{"compound": "tetragonal TeO2", "space_group": "P43212, tetragonal", "expt.": "volume 14.70 Å³/atom (diffraction)", "method": "GGA-PBEsol", "volume per atom [Å^3/atom]": 14.4}
{"compound": "trigonal Ti2VFe3", "space_group": "P-3m1, trigonal", "method": "GGA-PBEsol", "volume per atom [Å^3/atom]": 12.0}
{"compound": "monoclinic Si3GeO8", "space_group": "C2, monoclinic", "method": "LDA", "remark": "doubtful: it includes the strain energy of another functional's geometry", "SiO2–GeO2 mixing energy (P41212 endmembers as reference) [meV/atom]": 6.532}
{"compound": "tetragonal Ta2Co", "space_group": "I4/mcm, tetragonal", "expt.": "volume 15.49 Å³/atom (diffraction)", "method": "GGA-PBE", "volume per atom [Å^3/atom]": 15.6}
{"compound": "(11-20)-oriented hexagonal Ag2GaSn surface", "space_group": "P-6m2, hexagonal", "system": "9.7 Å film", "method": "GGA-PBEsol", "remark": "doubtful", "density of states N(E) averaged over approximately E_F ± 0.2 eV [states/eV per atom]": 0.357}
{"compound": "orthorhombic MgZnGe4O10", "space_group": "Amm2, orthorhombic", "system": "neutral Zn_Ge center (site 2 of 2), 48-atom cell", "method": "r²SCAN", "avg. 1NN radial relaxation around the defect (+ outward, − inward) [Å]": 0.115, "largest displacement of a host atom [Å]": 0.309}
{"compound": "(11-20)-oriented rhombohedral SnSiGe2 surface", "space_group": "R3m, rhombohedral", "system": "8.2 Å film, hydrogen-capped", "method": "GGA-PBEsol", "electron affinity (EA) [eV]": 3.52}
{"compound": "WTe2", "system": "freestanding sheet", "method": "GGA-PBEsol", "work function Φ [eV]": 4.43}